Relaxed structures from a DFT study of Si on O's site in LaAlO3 (R-3c)

They can include metastable forms and reference structures, such as a clean host or a free molecule. Learned potentials proposed many of the starting structures, and made any amorphous part.

A periodic cell (Al40La40O119Si, charge -1, atomic moments summing to 0.6 μB), relaxed in r2SCAN:
200
Lattice="-2.6844 -4.6495 13.1107 8.0532 7.7492 8.7405 -13.4219 1.5498 4.3702" pbc="T T T"
O -1.333 2.242 3.242
O -2.853 0.005 3.274
La -0.178 -0.004 3.3
O 1.348 2.679 3.467
Al -8.041 1.519 4.344
Al -2.703 1.57 4.386
O -9.378 0.7 5.324
O -6.716 0.654 5.406
O -1.381 0.678 5.436
La -2.679 -1.554 5.48
O -4.053 0.89 5.508
O -7.933 3.06 5.514
La -5.372 3.101 5.472
O -2.54 3.11 5.476
La -0.025 3.152 5.499
O 2.923 3.229 5.553
O 1.285 1.138 5.733
Al -5.354 0.005 6.556
Al 0.013 0.042 6.578
Al 2.694 4.697 6.585
O -6.653 -0.884 7.611
O -1.295 -0.917 7.577
La -8.044 1.562 7.631
O -5.516 1.561 7.638
O -3.984 3.765 7.619
O 1.372 3.76 7.622
La 5.377 6.206 7.642
O -3.98 -0.643 7.702
Si -10.918 1.543 7.661
La -2.696 1.558 7.66
O -9.306 3.985 7.729
O -6.65 4.005 7.682
O -1.312 4.01 7.705
O 4.075 4.029 7.732
O -0.253 1.529 7.755
Al -2.669 -1.542 8.741
Al -5.357 3.103 8.741
Al -0.003 3.105 8.763
Al -10.739 3.35 8.915
O -1.358 -2.449 9.769
O -13.203 0.046 9.78
O -7.923 0.023 9.805
La -5.375 0.007 9.83
O -2.472 0.012 9.829
La 0.017 0.008 9.837
O -4.055 2.192 9.785
O 1.316 2.211 9.808
O -5.196 4.644 9.839
La 2.694 4.65 9.837
La -8.019 4.658 9.834
La -2.683 4.653 9.829
O 0.203 4.655 9.823
O -1.366 6.84 9.764
O 4.003 6.853 9.783
O 1.333 7.075 9.847
O -4.04 -2.178 9.894
La -10.719 -0.061 9.927
O -9.404 2.341 9.916
O -6.728 2.439 9.874
O -1.379 2.495 9.925
O 6.676 7.076 9.862
Al -5.349 -3.086 10.931
Al -8.051 1.57 10.937
Al -2.679 1.555 10.931
Al -5.365 6.209 10.911
Al 0.023 6.187 10.901
Al 5.359 6.183 10.917
O -1.291 5.269 11.929
O -5.596 7.791 11.924
O -0.095 7.752 11.927
La -8.043 -1.551 12.021
La -2.668 -1.551 12.023
La -13.416 -1.538 12.012
O -5.555 -1.549 12.018
O -0.163 -1.513 11.974
O -9.344 0.647 12
O -3.986 0.636 11.96
O 1.388 0.668 11.978
O -6.669 0.879 12.05
La -5.382 3.094 12.021
O -2.897 3.088 12.018
La 0.018 3.099 12.016
O 2.534 3.103 12.02
O -6.667 5.314 11.985
O 4.056 5.316 11.975
O -3.99 5.551 12.042
La -2.649 7.737 11.981
La 2.683 7.748 12.011
O -3.976 -3.711 12.099
O -10.898 -1.575 12.052
O -12.037 0.883 12.068
O -1.303 0.917 12.082
La -10.715 3.12 12.056
O -8.169 3.099 12.073
O 1.393 5.54 12.056
Al -10.727 -0.003 13.131
Al -5.356 -0.011 13.106
Al 0.017 0.015 13.109
Al -2.677 4.601 13.078
Al 2.699 4.649 13.109
Al -8.046 4.653 13.126
Al -5.344 9.273 13.102
O -4.065 8.197 13.968
O -4.035 -0.933 14.129
O -1.355 3.691 14.129
O -2.441 6.06 14.127
O -7.874 -3.103 14.207
La -5.355 -3.094 14.195
O -9.414 -0.899 14.165
O -12.098 -0.651 14.248
O -1.356 -0.671 14.236
O -10.555 1.546 14.219
O -5.183 1.531 14.201
La -2.676 1.538 14.21
O 0.21 1.532 14.225
La -8.038 1.551 14.206
La 2.71 1.556 14.209
O -6.735 3.752 14.178
O 4.016 3.763 14.157
O -4.069 3.973 14.249
O 1.334 3.982 14.238
O -7.886 6.186 14.222
La -5.388 6.152 14.178
La 0.034 6.2 14.192
O 2.867 6.194 14.214
O -2.45 -3.15 14.277
O -6.729 -0.664 14.253
O -9.421 3.992 14.263
Al -2.686 7.504 15.118
Al -8.047 -1.551 15.303
Al -13.407 -1.542 15.277
Al -2.663 -1.534 15.323
Al -10.728 3.103 15.308
Al -5.372 3.085 15.31
Al 0.025 3.091 15.289
O -4.031 6.581 16.185
O -14.716 -2.42 16.342
O -2.918 0.069 16.335
O -6.678 2.152 16.329
O -1.296 2.214 16.348
O -1.275 6.946 16.346
O -9.356 -2.427 16.361
O -12.025 -2.192 16.412
O -6.689 -2.207 16.444
La -10.723 0.007 16.385
O -8.226 -0.007 16.387
La -5.373 -0.004 16.392
La 0.041 0.037 16.393
O -9.353 2.439 16.438
O -3.997 2.464 16.447
O 1.408 2.465 16.436
La -8.059 4.648 16.395
La -2.655 4.612 16.38
O -0.117 4.612 16.394
La 2.691 4.653 16.389
O 5.192 4.668 16.39
O -6.697 7.073 16.44
O -5.627 4.57 16.459
Al -8.044 1.54 17.479
Al -2.686 1.557 17.478
Al 2.715 1.576 17.478
Al -5.357 6.175 17.456
Al 0.008 6.188 17.462
La -13.366 -1.507 18.494
O -12.084 0.657 18.502
O -6.749 0.653 18.535
O -1.381 0.676 18.533
O -4.046 5.323 18.546
O 1.329 5.325 18.53
O -9.415 0.866 18.597
O -4.066 0.901 18.619
O 1.331 0.951 18.624
O -7.869 3.104 18.572
La -5.359 3.103 18.57
O -2.507 3.102 18.574
La 0.014 3.113 18.568
O 2.899 3.122 18.583
O -1.348 5.52 18.63
O -6.727 5.583 18.648
Al -10.724 0.033 19.683
Al -5.378 0.011 19.674
Al -2.674 4.634 19.671
Al -8.034 4.666 19.672
O -10.836 1.638 20.701
O -5.547 1.56 20.748
O -3.978 3.743 20.711
O -9.324 3.794 20.729
O 1.389 3.76 20.712
La -2.681 1.55 20.76
La -8.054 1.561 20.758
O -0.167 1.565 20.753
O -6.655 4.015 20.798
O -1.295 3.996 20.806
Al -5.359 3.101 21.837
Al 0.012 3.098 21.845
O -9.423 2.189 22.872
O -5.179 4.647 22.939
La -2.664 4.643 22.939
La -8.03 4.654 22.939
O -6.741 2.444 22.959

A periodic cell (Al16La16O47Si, charge +1, atomic moments summing to 0.6 μB), relaxed in r2SCAN with forces of up to 0.21 eV/Å left:
80
Lattice="-5.3688 3.0997 8.7405 -5.3688 -3.0997 -8.7405 0 -6.1993 8.7405" pbc="T T T"
La -5.367 -3.07 -5.504
Al -8.013 -1.554 -4.35
O -5.148 -4.53 -3.454
O -6.702 -2.296 -3.232
O -4.066 -2.041 -3.049
Al -5.37 -3.074 -2.167
O -6.689 -4.094 -1.258
La -5.381 -6.181 -1.121
O -4.032 -3.811 -1.081
La -8.099 -1.549 -1.118
La -2.664 -1.534 -1.023
O -5.621 -1.607 -0.832
Al -2.701 -4.611 -0.03
O -7.831 -3.075 0.855
O -2.609 -3.047 1.026
O -9.457 -0.998 1.018
O -5.22 -7.747 1.098
O -6.703 -5.481 1.066
O -4.034 -5.326 1.139
La -5.34 -3.144 1.116
O -4.059 -0.761 1.149
O -1.376 -0.659 1.146
O -6.863 -0.411 1.502
Al -8.152 -1.87 2.099
Al -5.361 -6.197 2.215
Al -2.645 -1.564 2.193
Si -7.777 0.163 3.023
O -9.424 -2.704 3.093
O -6.722 -7.072 3.209
O -6.743 -2.512 3.189
O -4.005 -2.418 3.233
O -1.308 -2.365 3.242
La -8.029 -4.738 3.289
O -5.468 -4.694 3.337
La -2.725 -4.612 3.276
La -5.111 -0.045 3.347
O -4.058 -6.792 3.442
O -2.66 -0.078 3.387
Al -5.395 -3.114 4.355
Al -2.766 -7.547 4.605
O -7.974 -6.154 5.4
O -2.461 -5.987 5.37
O -9.425 -3.922 5.435
O -5.352 -1.474 5.359
La -5.422 -6.145 5.48
O -6.715 -3.784 5.535
O -4.049 -3.849 5.482
La -2.655 -1.556 5.48
La -8.001 -1.543 5.461
O -4.019 0.861 5.528
O -1.344 -3.631 5.597
O -6.756 0.917 5.618
Al -8.07 -4.633 6.517
Al -2.679 -4.611 6.574
Al -5.393 0.021 6.565
O -4.016 -5.605 7.536
O -9.39 -5.513 7.59
O -8.185 -3.075 7.617
La -5.361 -3.074 7.62
O -6.699 -0.879 7.597
O -4.028 -0.797 7.613
O -6.731 -5.395 7.677
O -1.318 -5.364 7.682
O -5.462 1.508 7.715
O -2.849 -3.182 7.765
Al -2.678 -1.58 8.715
Al -5.356 -6.145 8.761
Al -5.364 3.074 8.755
La -8.127 -4.471 9.605
O -5.186 -4.539 9.681
La -2.652 -4.636 9.821
O -6.742 -2.358 9.825
La -5.428 -0.042 9.789
O -4.03 -2.151 9.96
Al -5.365 -3.14 10.895
O -6.822 -4.354 11.821
O -4.037 -3.926 12.019
O -5.63 -1.784 12.174
Al -5.372 -0.037 13.092
La -5.34 -3.108 14.255

A periodic cell (Al16La16O47Si, charge +1, atomic moments summing to 0.6 μB), relaxed in r2SCAN with forces of up to 0.12 eV/Å left:
80
Lattice="-5.3688 3.0997 8.7405 -5.3688 -3.0997 -8.7405 0 -6.1993 8.7405" pbc="T T T"
La -5.708 -3.052 -5.387
O -5.182 -4.599 -3.399
O -6.824 -2.408 -3.24
O -4.091 -2.108 -3.235
Al -5.351 -3.106 -2.21
O -6.635 -4.08 -1.192
La -5.369 -6.192 -1.107
O -3.957 -3.787 -1.135
La -8.03 -1.563 -1.114
O -5.496 -1.597 -1.069
La -2.68 -1.541 -1.093
Al -5.378 -0.028 0.002
Al -5.378 -9.234 0.053
O -7.906 -3.158 0.89
O -2.566 -3.058 1.025
O -5.208 -7.722 1.142
O -6.749 -5.555 1.059
O -4.039 -5.313 1.081
La -5.293 -3.147 1.052
O -4.078 -0.864 1.104
O -6.755 -0.756 1.08
O -1.398 -0.622 1.132
O -9.317 -0.744 1.471
Al -7.897 -1.967 2.134
Al -5.353 -6.189 2.2
Al -2.703 -1.57 2.169
Si -8.476 -0.032 2.95
O -9.26 -2.752 3.177
O -6.542 -2.397 3.183
O -1.258 -2.265 3.222
O -6.738 -7.066 3.278
La -8.025 -4.796 3.299
O -5.532 -4.672 3.261
La -2.67 -4.612 3.284
O -3.928 -2.481 3.262
La -5.397 -0.023 3.252
O -2.846 -0.045 3.337
O -4.005 -6.619 3.436
Al -5.355 -3.15 4.344
Al -2.724 -7.522 4.446
Al -2.772 1.545 4.407
O -5.289 -1.542 5.392
O -6.813 0.707 5.437
O -7.987 -6.198 5.464
La -5.393 -6.173 5.479
O -2.478 -6.117 5.527
O -9.486 -3.984 5.526
O -4.096 -3.972 5.479
O -6.774 -3.794 5.463
O -1.408 -3.681 5.51
La -8.049 -1.615 5.462
La -2.739 -1.583 5.478
O -4.133 0.904 5.504
Al -5.379 -0.007 6.55
Al -8.061 -4.663 6.552
Al -2.679 -4.633 6.581
O -3.97 -5.56 7.65
O -6.656 -5.344 7.634
O -8.147 -3.088 7.63
La -5.371 -3.091 7.621
O -6.655 -0.868 7.603
O -3.98 -0.758 7.591
O -9.307 -5.562 7.716
O -1.26 -5.295 7.684
O -2.853 -3.152 7.686
O -5.411 1.525 7.802
Al -2.677 -1.611 8.699
Al -8.035 -1.508 8.7
La -8.008 -4.465 9.682
O -5.295 -4.64 9.812
La -2.737 -4.644 9.815
O -6.721 -2.339 9.807
O -4.07 -2.231 9.874
La -5.375 -0.056 9.857
Al -5.387 -3.104 10.948
O -6.693 -3.948 12.012
O -4.02 -3.836 12.024
O -5.542 -1.616 12.097
Al -5.35 -0.025 13.099
La -5.367 -3.085 14.223

A periodic cell (Al16La16O47Si, charge +3, atomic moments summing to 0.6 μB), relaxed in r2SCAN with forces of up to 0.17 eV/Å left:
80
Lattice="-5.3688 3.0997 8.7405 -5.3688 -3.0997 -8.7405 0 -6.1993 8.7405" pbc="T T T"
La -5.381 -3.087 -5.49
O -5.209 -4.53 -3.461
O -6.7 -2.26 -3.204
O -4.066 -2.096 -3.131
Al -5.356 -3.08 -2.176
O -6.652 -4.076 -1.23
La -8.064 -1.556 -1.171
La -5.387 -6.182 -1.13
O -3.991 -3.855 -1.135
La -2.662 -1.543 -1.024
O -5.536 -1.613 -0.84
Al -10.72 -0.026 -0.002
O -7.887 -3.038 0.8
O -5.29 -7.704 1.023
O -2.617 -3.052 1.001
O -6.701 -5.404 1.126
O -4.026 -5.336 1.115
La -5.33 -3.156 1.085
O -9.415 -0.847 1.137
O -4.017 -0.736 1.136
O -1.343 -0.692 1.116
O -6.889 -0.448 1.563
Al -8.157 -1.886 2.059
Al -5.349 -6.195 2.202
Al -2.604 -1.584 2.161
Si -7.523 0.174 3.01
O -9.397 -2.596 3.127
O -6.681 -7.053 3.229
O -6.764 -2.489 3.173
O -3.983 -2.401 3.216
O -1.293 -2.412 3.203
O -4.009 -6.979 3.314
La -8.018 -4.73 3.287
La -2.691 -4.579 3.251
La -4.922 -0.067 3.345
O -5.367 -4.71 3.368
O -2.567 -0.083 3.379
Al -7.978 -7.728 4.386
Al -5.371 -3.098 4.355
Al -2.791 -7.528 4.621
O -2.522 -5.961 5.306
O -5.39 -1.462 5.324
O -7.985 -6.138 5.379
La -5.407 -6.128 5.472
O -9.395 -3.869 5.456
O -6.696 -3.801 5.52
O -4.021 -3.779 5.512
La -8.019 -1.589 5.514
La -2.614 -1.579 5.497
O -4.016 0.865 5.485
O -1.315 -3.671 5.571
O -6.801 0.892 5.587
Al -8.048 -4.646 6.512
Al -5.372 -0.001 6.538
Al -2.659 -4.614 6.557
O -3.993 -5.58 7.514
O -3.994 -0.854 7.541
O -9.372 -5.507 7.59
O -1.305 -5.453 7.611
O -8.113 -3.099 7.636
La -5.313 -3.078 7.604
O -6.666 -0.884 7.611
O -6.723 -5.452 7.674
O -5.374 1.472 7.725
O -2.74 -3.204 7.785
Al -5.288 -6.129 8.711
Al -2.657 -1.574 8.701
Al -8.044 -1.518 8.714
La -8.165 -4.464 9.58
O -5.215 -4.55 9.682
La -2.608 -4.635 9.803
La -5.411 -0.037 9.767
O -6.745 -2.368 9.878
O -4.019 -2.137 9.91
Al -5.286 -3.106 10.843
O -6.862 -4.473 11.871
O -3.992 -3.936 11.965
O -5.544 -1.796 12.166
Al -5.355 -0.031 13.088
La -5.324 -3.085 14.249

A periodic cell (Al40La40O119Si, charge +3, atomic moments summing to 0.6 μB), relaxed in r2SCAN:
200
Lattice="-2.6844 -4.6495 13.1107 8.0532 7.7492 8.7405 -13.4219 1.5498 4.3702" pbc="T T T"
O -2.779 -0.034 3.326
La -0.064 0.006 3.268
O -1.285 2.191 3.258
O 1.391 2.471 3.367
Al -7.974 1.613 4.347
Al -2.676 1.546 4.375
La -5.297 3.114 5.443
O -2.565 3.133 5.431
O 2.935 3.288 5.399
O -6.777 0.723 5.523
O -1.394 0.697 5.488
O -4.076 0.902 5.474
O 1.27 0.965 5.528
La -0.073 3.155 5.499
O -9.621 1.13 5.913
Al -5.291 -0.04 6.54
Al 0.009 -0.001 6.564
Al -2.68 4.664 6.572
Al 2.698 4.689 6.591
Si -10.302 1.783 7.32
O -9.548 3.285 7.525
O -1.263 -0.952 7.602
O -6.626 -0.891 7.637
O -3.932 -0.745 7.61
O 1.417 3.692 7.592
O -3.97 3.758 7.621
O -6.694 3.862 7.631
O -1.279 3.946 7.638
La -7.662 1.453 7.746
O -5.335 1.493 7.725
La -2.668 1.543 7.659
O -0.14 1.499 7.724
O 4.102 3.962 7.656
La 5.376 6.206 7.661
O 2.521 6.155 7.761
Al -2.663 -1.565 8.729
Al 0.019 3.103 8.743
Al -5.306 3.126 8.769
Al -10.839 3.329 9.016
O -1.387 -2.4 9.838
O -2.545 0.047 9.769
La 0.007 0.003 9.826
O -13.233 0.059 9.753
O -7.967 0.053 9.758
O -5.259 4.702 9.763
La -2.66 4.651 9.836
O 0.183 4.713 9.751
La 2.7 4.654 9.848
O -4.061 -2.163 9.89
La -10.698 -0.042 9.904
La -5.311 -0.029 9.893
O -9.512 2.339 9.942
O -4.054 2.289 9.886
O 1.296 2.25 9.868
O -6.733 2.44 9.874
O -1.379 2.495 9.885
La -7.976 4.663 9.904
O -1.385 6.922 9.879
O 3.973 6.903 9.869
O 6.659 7.113 9.869
O 1.283 7.184 9.95
Al -2.66 1.563 10.932
Al -5.355 6.197 10.925
Al 0.005 6.2 10.946
Al 5.377 6.194 10.931
Al -8.055 1.553 10.953
O -1.263 5.207 11.927
La -2.718 7.738 11.944
O -3.961 -3.809 12.006
La -8.028 -1.558 12.036
La -2.729 -1.534 11.984
O -0.117 -1.527 11.991
O -9.321 0.621 11.998
O -3.961 0.612 11.975
O 1.426 0.641 12.008
O -6.642 0.818 11.989
O -12 0.851 12.004
O -1.27 0.858 11.992
La -5.345 3.086 12.036
La 0.02 3.1 12.005
O -6.644 5.278 11.993
O 4.1 5.287 11.999
O -3.963 5.459 11.969
O 1.405 5.509 12.019
La 2.729 7.734 12.013
O -10.849 -1.581 12.066
O -5.475 -1.598 12.095
O -2.811 3.029 12.114
La -10.724 3.092 12.122
O -8.148 3.055 12.096
O 2.575 3.069 12.076
O -5.485 7.705 12.067
O -0.233 7.709 12.23
Al -10.72 -0.005 13.119
Al -5.36 0 13.128
Al 0.015 0.063 13.093
Al -8.05 4.646 13.128
Al -2.663 4.615 13.085
Al 2.711 4.645 13.113
Al -5.371 9.273 13.117
O -2.461 6.216 13.984
O -7.873 -3.044 14.133
O -5.212 1.604 14.135
La -10.725 -3.089 14.185
La -5.354 -3.095 14.205
O -2.546 -3.083 14.187
O -9.436 -0.847 14.231
O -4.064 -0.845 14.227
O -1.378 -0.655 14.217
O -12.106 -0.649 14.242
O -10.596 1.582 14.169
La -8.027 1.556 14.218
La -2.677 1.552 14.205
O 0.124 1.588 14.156
La 2.7 1.579 14.198
O -6.752 3.815 14.236
O -1.37 3.816 14.243
O 3.987 3.798 14.232
O -9.444 4.011 14.242
O 1.318 3.999 14.245
La 0.073 6.134 14.201
O -7.912 6.232 14.166
La -5.432 6.151 14.182
O 2.816 6.227 14.153
La 5.394 6.189 14.206
O -4.086 8.35 14.233
O -6.75 -0.607 14.262
O -4.059 4.044 14.263
Al -13.412 -1.551 15.24
Al -2.76 7.404 15.195
Al -8.033 -1.553 15.294
Al -2.687 -1.537 15.327
Al -10.72 3.106 15.318
Al -5.355 3.104 15.307
Al 0.024 3.092 15.3
O -9.321 -2.513 16.315
O -6.644 2.153 16.337
O -3.957 6.765 16.342
O -1.312 6.889 16.298
O -14.712 -2.444 16.356
O -12.047 -2.264 16.425
O -6.644 -2.251 16.379
La -10.698 0.031 16.35
La -5.357 0.008 16.386
O -2.813 -0.014 16.433
La -0.019 0.075 16.388
O -1.286 2.199 16.364
O 1.416 2.325 16.35
O -9.322 2.39 16.377
O -3.966 2.392 16.383
La -8.04 4.644 16.401
La -2.646 4.553 16.433
La 2.702 4.629 16.402
O -6.633 7.049 16.373
O -8.195 -0.055 16.471
O -5.511 4.595 16.471
O -0.046 4.571 16.478
O 5.227 4.57 16.471
Al -2.681 1.545 17.499
Al 2.683 1.53 17.497
Al -8.032 1.56 17.487
Al -5.354 6.19 17.488
Al 0.009 6.169 17.488
La -13.546 -1.318 18.291
O -10.547 -1.478 18.472
O -2.55 3.136 18.53
O -7.88 3.156 18.5
O 2.846 3.168 18.482
O -12.129 0.689 18.614
O -6.752 0.711 18.598
O -1.393 0.719 18.608
O -4.07 0.904 18.617
O -9.419 0.968 18.65
La -5.357 3.1 18.579
La 0.015 3.111 18.604
O -4.065 5.355 18.603
O 1.309 5.389 18.62
O -6.748 5.597 18.636
O -1.375 5.55 18.624
O 1.303 1.005 18.674
Al -10.66 0.003 19.598
Al -8.04 4.638 19.669
Al -2.674 4.64 19.68
Al 2.694 4.641 19.674
O -9.349 3.654 20.697
O -3.962 3.735 20.735
O 1.405 3.705 20.71
O -6.652 3.931 20.744
La -5.358 6.187 20.745
O -5.479 1.517 20.826
La -8.016 1.555 20.765
La -2.679 1.557 20.776
O -1.284 3.942 20.766
O -10.948 1.351 20.89
Al -5.356 3.104 21.847
Al 0.007 3.105 21.873
La -8.058 4.65 22.939
O -5.229 4.685 22.894
O -9.448 2.255 22.968
O -6.753 2.473 22.982

A periodic cell (Al16La16O47Si, charge +6), relaxed in r2SCAN with forces of up to 0.21 eV/Å left:
80
Lattice="-5.3688 3.0997 8.7405 -5.3688 -3.0997 -8.7405 0 -6.1993 8.7405" pbc="T T T"
La -5.512 -3.051 -5.383
Al -7.969 -1.55 -4.295
O -5.27 -4.648 -3.363
O -3.952 -2.387 -3.339
O -6.645 -2.296 -3.235
Al -5.332 -3.115 -2.196
O -6.685 -3.972 -1.17
La -7.962 -1.563 -1.158
La -5.439 -6.155 -1.105
O -4.028 -3.845 -1.081
O -5.335 -1.553 -1.074
La -2.693 -1.523 -1.057
Al -2.711 -4.589 -0.011
O -7.866 -3.07 0.925
La -5.291 -3.114 1.02
O -2.659 -3.059 1.047
O -5.298 -7.744 1.076
O -6.701 -5.455 1.086
O -4.037 -5.338 1.112
O -3.859 -0.686 1.075
O -6.494 -0.605 1.058
O -1.143 -0.802 1.222
O -8.925 -0.555 1.794
Al -5.374 -6.173 2.199
Al -8.466 -2.233 2.231
Al -2.625 -1.57 2.188
Si -7.388 -0.288 2.315
O -9.631 -2.88 3.176
O -4.164 -2.317 3.189
O -6.693 -7.011 3.277
O -3.994 -6.908 3.316
La -2.747 -4.586 3.304
O -5.518 -4.549 3.262
O -1.445 -2.454 3.337
O -7.161 -1.601 3.28
La -8.02 -4.908 3.385
O -2.586 -0.051 3.376
La -4.914 -0.011 3.496
Al -0.1 -3.217 4.447
Al -2.722 -7.652 4.529
Al -5.283 -3.132 4.461
O -2.543 -6.122 5.376
O -6.771 -3.747 5.383
O -5.328 -1.525 5.416
O -7.966 -6.195 5.471
La -5.347 -6.185 5.52
O -9.455 -3.99 5.507
O -4.004 -3.889 5.467
O -6.648 0.862 5.502
O -1.354 -3.779 5.628
La -2.61 -1.593 5.562
O -3.94 0.802 5.553
La -8.066 -1.588 5.657
Al -8.032 -4.647 6.529
Al -2.665 -4.654 6.571
Al -5.33 0.002 6.6
O -3.976 -5.494 7.546
O -6.641 -5.33 7.6
O -8.125 -3.052 7.607
La -5.309 -3.099 7.628
O -6.719 -0.799 7.628
O -9.312 -5.542 7.74
O -1.349 -5.471 7.669
O -2.756 -3.164 7.75
O -4.028 -0.836 7.658
O -5.245 1.503 7.839
Al -0.061 -6.154 8.718
Al -5.24 -6.094 8.702
Al -2.677 -1.58 8.748
La -8.21 -4.309 9.566
La -5.574 -0.125 9.738
La -2.634 -4.638 9.812
O -5.203 -4.527 9.761
O -6.731 -2.35 9.844
O -3.989 -2.141 9.982
Al -5.247 -3.072 10.846
O -7.166 -5.079 11.761
O -4.024 -3.929 12.067
O -5.735 -1.964 12.218
La -5.322 -3.1 14.318

A periodic cell (Al40La40O119Si, charge +6), relaxed in r2SCAN:
200
Lattice="-2.6844 -4.6495 13.1107 8.0532 7.7492 8.7405 -13.4219 1.5498 4.3702" pbc="T T T"
La -5.339 0.008 3.258
O -2.756 -0.019 3.307
O -1.303 2.22 3.264
O 1.413 2.386 3.272
La -0.218 0.021 3.364
Al -7.944 1.659 4.317
Al -2.695 1.56 4.389
O 2.926 3.198 5.322
O 1.337 0.779 5.382
O -9.275 1.05 5.396
La -5.289 3.114 5.43
O -2.576 3.12 5.447
O -1.368 0.711 5.471
O -6.673 0.78 5.473
O -4.02 0.861 5.498
La -0.057 3.131 5.492
O -11.624 1.045 6.231
Al -5.31 -0.01 6.526
Al -0.014 -0.029 6.56
Al -2.674 4.655 6.573
Al 2.701 4.656 6.553
Si -10.085 1.355 6.704
O -9.812 2.761 7.379
O -1.317 -0.92 7.614
O -6.774 -0.815 7.599
O -9.795 0.038 7.64
O -0.085 1.514 7.644
O 1.402 3.717 7.556
O -4.002 3.807 7.615
O 4.068 3.929 7.628
La 5.337 6.207 7.645
O -4.019 -0.766 7.653
O -5.309 1.529 7.72
La -2.667 1.547 7.657
O -6.76 3.895 7.689
O -1.299 3.922 7.652
O 2.568 6.169 7.701
La -7.588 1.553 7.846
Al -2.688 -1.568 8.745
Al 0.019 3.098 8.726
Al -7.954 -1.607 8.844
Al -5.27 3.158 8.789
Al -10.8 3.21 8.895
O -13.311 0.003 9.788
O -7.94 0.012 9.784
O -2.57 0.032 9.795
La 0 0.016 9.818
O -9.426 2.293 9.813
O 1.307 2.259 9.826
O -5.259 4.71 9.799
La -2.645 4.652 9.842
O 0.157 4.694 9.765
La 2.689 4.663 9.832
O 4.047 6.948 9.82
O -1.407 -2.428 9.857
O -4.065 -2.173 9.908
La -5.283 -0.01 9.903
O -4.021 2.304 9.862
O -6.681 2.418 9.893
O -1.356 2.451 9.864
La -7.961 4.705 9.923
O -1.365 6.923 9.859
O 6.81 7.042 9.921
O 1.333 7.123 9.876
La -10.778 -0.049 10.043
Al -2.658 1.58 10.923
Al 2.68 1.562 10.931
Al 0.026 6.213 10.913
Al 5.355 6.184 10.939
Al -8.063 1.548 10.951
Al -5.318 6.211 10.962
La -2.623 7.741 11.894
O -4.014 -3.84 11.979
O -10.838 -1.564 12.042
La -2.752 -1.487 11.963
O -0.129 -1.481 11.963
O -3.994 0.649 11.966
O -9.372 0.663 11.98
O 1.396 0.683 12.004
O -12.038 0.848 12.009
O -6.684 0.814 12.019
O -1.306 0.882 12.016
La -5.35 3.07 12.032
La 0.004 3.127 11.994
O -6.675 5.328 12.001
O -1.291 5.292 11.955
O 4.029 5.338 11.975
O -3.984 5.446 12.028
O 1.369 5.503 12.03
O -5.486 -1.591 12.079
La -8.037 -1.542 12.067
La -10.733 3.096 12.094
O -8.158 3.069 12.055
O -2.819 3.054 12.084
O 2.564 3.088 12.054
O -0.101 7.747 12.07
O -5.334 7.709 12.219
Al -2.79 -4.575 13.04
Al -10.742 0.005 13.135
Al -5.378 0.005 13.132
Al 0.003 0.116 13.078
Al -8.102 4.625 13.106
Al -2.686 4.608 13.098
Al 2.689 4.656 13.1
O -2.601 -3.075 14.143
O -7.897 -3.045 14.133
O -5.232 1.601 14.136
O -2.496 6.213 14.067
La 0.12 6.189 14.115
La -10.711 -3.091 14.188
La -5.39 -3.069 14.212
O -9.426 -0.822 14.204
O -4.061 -0.827 14.216
O -1.376 -0.65 14.198
O -12.133 -0.642 14.196
La -2.699 1.546 14.181
O -10.627 1.583 14.168
La -8.049 1.551 14.217
O 0.117 1.598 14.182
La 2.682 1.605 14.182
O -6.761 3.835 14.206
O -1.397 3.798 14.198
O 3.975 3.817 14.215
O -9.455 3.984 14.222
O 1.301 4.01 14.241
La -5.594 6.033 14.157
O -7.986 6.226 14.15
O 2.771 6.225 14.172
La 5.344 6.173 14.224
O -6.743 -0.638 14.267
O -4.077 4.017 14.311
Al -13.395 -1.54 15.236
Al -8.04 -1.538 15.298
Al -2.698 -1.545 15.317
Al -5.402 3.068 15.322
Al -0.012 3.145 15.276
Al -3.046 7.115 15.345
O -9.312 -2.457 16.297
O -11.998 -2.175 16.344
La -10.699 0.039 16.329
O -6.692 2.115 16.288
O -6.661 -2.265 16.391
La -5.363 0.004 16.393
O -2.769 -0.03 16.424
La -0.036 0.116 16.383
O -4.006 2.335 16.416
O -1.321 2.255 16.371
O -9.358 2.393 16.383
O 1.351 2.415 16.4
La -8.1 4.629 16.416
La 2.706 4.638 16.387
O -0.207 4.77 16.362
O -4.176 6.561 16.379
O -6.742 6.98 16.42
O -14.683 -2.469 16.451
O -8.202 -0.049 16.472
La -2.711 4.377 16.485
O -5.623 4.497 16.532
O 5.2 4.57 16.48
Al -2.687 1.496 17.514
Al -8.031 1.567 17.476
Al 2.683 1.552 17.493
Al -5.467 6.106 17.552
La -13.591 -1.185 18.268
O -10.507 -1.403 18.48
O -7.879 3.167 18.491
O 2.841 3.153 18.486
O -1.429 5.599 18.506
O -12.118 0.712 18.639
O -6.716 0.734 18.577
O -1.349 0.708 18.568
O -4.031 0.846 18.634
La -5.39 3.065 18.608
O -2.562 3.099 18.559
La 0.014 3.071 18.617
O -4.108 5.311 18.632
O 1.327 5.329 18.582
O 1.33 0.95 18.654
O -9.367 1.022 18.665
O -6.788 5.574 18.701
Al -10.585 0.094 19.555
Al -8.064 4.628 19.674
Al -2.698 4.635 19.681
Al 2.685 4.634 19.658
O -9.384 3.674 20.68
O 1.39 3.731 20.692
O -1.273 3.97 20.722
O -5.461 1.522 20.82
La -2.676 1.547 20.773
La -7.991 1.571 20.779
O -3.964 3.75 20.761
O -6.689 3.907 20.782
La -5.39 6.169 20.77
O -10.949 1.388 20.877
Al 0.018 3.112 21.845
Al -5.347 3.098 21.853
La -8.053 4.644 22.916
O -5.246 4.668 22.923
O -9.4 2.312 23.005
O -6.718 2.45 23.017
